Compound  Symmetry  System  Theory  Remark  Result  experimental value
rutile germanium oxide  P42/mnm, No. 136  neutral Ge vacancy, 24-atom supercell at -2% (001) epitaxial strain  GGA-PBE  doubtful: the moment doesn't fit the electron count, so bands are partly filled on this k-mesh  net spin moment of the cell 3.775 μB; largest spin moment on one atom 0.391 μB  -
Ge2STe  Cm  (010) surface, 9.9 Å film  GGA-PBEsol  -  electron affinity 4.16 eV  -
L10 NiFe  P4/mmm  (101) surface, 12.3 Å film  GGA-PBEsol  -  magnetic moment 1.68 μB per atom  -
NbVAs4  Cm, No. 8  -  GGA-PBE  -  formation energy -0.46 eV per atom  -
Si2GeO6  C2, No. 5  -  MACE-MPA-0 (machine-learned potential)  -  energy of mixing from GeO2 and SiO2 in the P3221 structure 8.072 meV/atom  -
WP  P-6m2  (11-20) surface, 8.0 Å film  revPBE  -  work function 4.37 eV  -
TiGeO4  Cmmm, No. 65  (010)-oriented surface, slab thickness = 16.1 Å  r²SCAN  -  ionization energy 7.95 eV  -
cobalt aluminide  R-3m, No. 166  (10-10)-oriented surface, slab thickness = 5.5 Å  GGA-PBEsol  -  work function 4.16 eV  -
Cd2HfSiO6  Cm, No. 8  -  GGA-PBEsol  -  formation energy -2.20 eV per atom  -
aluminum arsenide  -  slab model of the (110) surface, about 8 Å thick, with antimony in place of the outermost arsenic  HSE06  -  electron affinity 4.04 eV  -
Zn5S3Se2  C2, No. 5  (100)-oriented surface, slab thickness = 8.6 Å  LDA  -  electron affinity 4.28 eV  -
FeSi-type PtAl  -  (001)-oriented surface, slab thickness = 9.7 Å  GGA-PBEsol  -  work function 4.57 eV  -
Li2Pt3B  P4332, No. 212  (001)-oriented surface, slab thickness = 8.4 Å  BLYP  -  calculated band gap 0.00 eV  bulk Li2Pt3B (P4332): band gap 0 eV (a metal, no gap)
chloromagnesite (magnesium dichloride)  -  neutral Mg self-interstitial, 36-atom supercell at +2% (0001) epitaxial strain  PBE+D3(BJ)  -  largest shift of a host atom 1.399 Å  -
ZrTiInN  P-6m2  (11-20) surface, 6.4 Å film  r²SCAN  doubtful: it includes the strain energy of another functional's geometry  surface energy 1.69 J/m²  -
RhPt3  Pm-3m  -  AM05  doubtful: it includes the strain energy of another functional's geometry  energy of mixing from Pt and Rh in the Fm-3m structure -6.492 meV/atom  -
Mg2SiGeO6  Cm, No. 8  neutral Mg vacancy (6-fold site), 30-atom host supercell, chemical potentials taken from the elemental phases  SevenNet-0 (machine-learned potential)  -  formation energy 7.69 eV  -
CoCuSi2  -  slab model of the (010) surface, ≈12-Å-thick layer with the outermost Cu substituted by Pd, indices in the ordered crystal's lattice basis  LDA  -  work function 4.58 eV  -
Cd4Se2TeS  Pm, No. 6  -  Stillinger-Weber (force field)  -  energy of mixing from Cd2SeTe and Cd2SeS in the R3m structure 10.36 meV/atom  -
SnGeSeTe  R3m, No. 160  (11-20)-oriented surface, slab thickness = 8.4 Å  GGA-PBEsol  -  calculated band gap 0.56 eV  -
GeSi5  P3m1  In substituting for Ge (site 2 of 2), 1 in 6  GGA-PBE  -  lattice constant a 3.887 Å; lattice constant c 19.41 Å; mean distance from the doped site to its 4 nearest neighbours 2.549 Å; change in volume per atom 1.291 %  -
alpha-Ga2O3  R-3c  (0001) surface, 9.0 Å film  SCAN  -  ionization energy 7.07 eV  -
indium bismuthide  F-43m, No. 216  -  GGA-PBEsol  doubtful  density of states within about 0.2 eV of the Fermi level 0.089 states/eV per atom  -
GaAlO3  R-3, No. 148  (11-20)-oriented surface, slab thickness = 4.9 Å  HSE06@PBE  -  calculated band gap 3.61 eV  GaAlO3 (alloy, R-3c): band gap 6.45 eV (film, XPS energy-loss onset)
Janus PtSSe  P3m1  -  LDA  doubtful  density of states within about 0.2 eV of the Fermi level 0.181 states/eV per atom  -
HfTi3S2O6  C2/m, No. 12  -  WC  -  formation energy -2.73 eV per atom  -
CrB-type YbSi  Cmcm  neutral Yb vacancy, 32-atom cell  r²SCAN  doubtful: the average over energy may be far from the value at the Fermi level itself, and can even change the other way  density of states within about 0.4 eV of the Fermi level 5.912 states/eV per atom  -
HfZr2N3  P-3m1, No. 164  neutral N vacancy (next to 3 Hf and 3 Zr), 24-atom simulation cell  GGA-PBEsol  -  mean outward shift of the defect site's first shell of neighbours 0.037 Å; largest shift of a host atom 0.038 Å  -
Si2GeSn  P3m1  -  GGA-PBE  -  volume 24.7 Å³ per atom  -
PbSnSe2  R-3m  (11-20) surface, 6.4 Å film  GGA-PBEsol  -  surface energy 0.55 J/m²  -
WSnSe4  P-6m2, No. 187  Se-site Sb (next to 3 W), 6.25% Sb doping  rev-vdW-DF2  doubtful: the average over energy may be far from the value at the Fermi level itself, and can even change the other way  density of states within about 0.4 eV of the Fermi level 0.336 states/eV per atom  -
PtNi3  -  slab model of the (111) surface, about 8 Å thick, with manganese in place of the outermost platinum  GGA-PBE  -  work function 4.91 eV  -